{"formula": "CdZn3O4", "sg": "Cm", "xc": "DFT-PBE", "average volume per atom [Å³/atom]": 14}
{"formula": "Ga2SbF", "sg": "P-6m2", "xc": "DFT (LDA)", "average volume per atom [Å³/atom]": 23}
{"formula": "rutile SnO2", "sg": "P42/mnm", "experiment": "volume 11.92 Å³/atom (diffraction)", "xc": "DFT-r2SCAN", "average volume per atom [Å³/atom]": 12}
{"formula": "TiSi3O8", "sg": "P3m1", "xc": "AM05", "average volume per atom [Å³/atom]": 19}